Q: What does r2SCAN+D4 give for CaMg5N4 [C2]?
A: The static dielectric constant ε_0 is 13.7.

Task: estimate the r2SCAN+D3(BJ)-ATM result for SrCdOTe [P63mc].
Answer: static dielectric constant ε_0 11.4

Q: What does PBEsol give for CsY2TlSe4 [P-6m2]?
A: The static dielectric constant ε_0 is 15.6.

Task: estimate the r²SCAN result for RbCaH2F [P4/mmm] (-0.8% uniaxial strain along [100]).
Answer: static dielectric constant ε_0 10.3

Task: estimate the r²SCAN result for KAgO2 [C2/c].
Answer: static dielectric constant ε_0 6.2

Q: What does r²SCAN give for Na4Be4AsP3 [I4mm] (at 6 GPa)?
A: The static dielectric constant ε_0 is 10.7.

Q: What does PBEsol give for RbMg4SbBi2 [P4/mmm] (remark: doubtful)?
A: The static dielectric constant ε_0 is 17.8.

Q: What does N12 give for HfSn2O6 [P-31m]?
A: The static dielectric constant ε_0 is 17.0.

Task: estimate the PBEsol result for NaLi3H4Se4 [C2].
Answer: static dielectric constant ε_0 5.7

Task: estimate the r²SCAN result for K2TlTaSe4 [I-42m] (-1.2% biaxial strain in the (001) plane).
Answer: static dielectric constant ε_0 12.6

Q: What does PBEsol give for Ga4AlP4As [Imm2] (+1.6% biaxial strain in the (010) plane) (remark: doubtful)?
A: The static dielectric constant ε_0 is 13.1.

Q: What does r²SCAN give for tetragonal BaMoO4 (-0.75% biaxial strain in the (001) plane)?
A: The static dielectric constant ε_0 is 9.4.
Measurements on unstrained BaMoO4 (I41/a) find a static permittivity of 9.3 (ceramic, microwave frequency).

Task: estimate the r²SCAN result for Rb2CaCdF6 [Fm-3m].
Answer: static dielectric constant ε_0 12.2

Q: What does PBEsol give for Cs2SICl3Br2 [Fmm2]?
A: The static dielectric constant ε_0 is 10.7.

Task: estimate the PBEsol result for Lu5InWO12 [P1].
Answer: static dielectric constant ε_0 25.9

Q: What does r2SCAN+D3(BJ) give for ScCuSe2 [P-42_1m] (remark: doubtful)?
A: The static dielectric constant ε_0 is 21.4.

Q: What does r²SCAN give for CrVO4-type InVO4 (-0.8% uniaxial strain along [100])?
A: The static dielectric constant ε_0 is 8.8.

Task: estimate the PBEsol result for KSePS [Cc].
Answer: static dielectric constant ε_0 8.2

Q: What does PBEsol give for AlGa3CO4 [Cc]?
A: The static dielectric constant ε_0 is 7.4.

Q: What does r²SCAN give for Rb2ZnGeSe4 [I-42m] (-1% biaxial strain in the (100) plane)?
A: The static dielectric constant ε_0 is 7.9.

Q: What does PBEsol give for RbAg2RhF6 [R-3] (+1.6% biaxial strain in the (11-20) plane, other dimensions held)?
A: The static dielectric constant ε_0 is 7.0.

Q: What does PBEsol give for AlSb [F-43m]?
A: The static dielectric constant ε_0 is 13.3.
In experiments on it, the static permittivity is 11 (zincblende).

Task: estimate the PBEsol result for Zn4InGaO7 [P63/mmc] (-1.2% biaxial strain in the (11-20) plane) (remark: doubtful).
Answer: static dielectric constant ε_0 11.1

Task: estimate the PBEsol result for Ca2ZnPAs [Cmc21] (remark: doubtful).
Answer: static dielectric constant ε_0 17.5

Task: estimate the PBEsol result for Mg3Zn3S5Se [P3m1].
Answer: static dielectric constant ε_0 8.1

Q: What does PBEsol give for Mg3ZnSe2Te2 [R3m] (remark: doubtful)?
A: The static dielectric constant ε_0 is 8.6.

Task: estimate the r²SCAN result for CaMgPO4F [C2/c] (+1.12% shear strain between [100] and [010]).
Answer: static dielectric constant ε_0 12.6

Task: estimate the r²SCAN result for NaRhS2 [P-3m1].
Answer: static dielectric constant ε_0 12.0

Q: What does PBEsol give for wolframite-type ZnWO4 (-2.4% uniaxial strain along [001])?
A: The static dielectric constant ε_0 is 18.3.
In the lab, unstrained ZnWO4 (P2/c) shows a static permittivity of 15 (microwave permittivity).

Task: estimate the r²SCAN result for Lu2CrO6 [I-42m] (+4.5% shear strain between [110] and [001]).
Answer: static dielectric constant ε_0 12.5

Task: estimate the PBEsol result for RbCa2Cl5 [Immm] (at 4.5 GPa).
Answer: static dielectric constant ε_0 6.7

Q: What does PBEsol give for NaO2Cl [C2/c] (+0.5% uniaxial strain along [001])?
A: The static dielectric constant ε_0 is 4.8.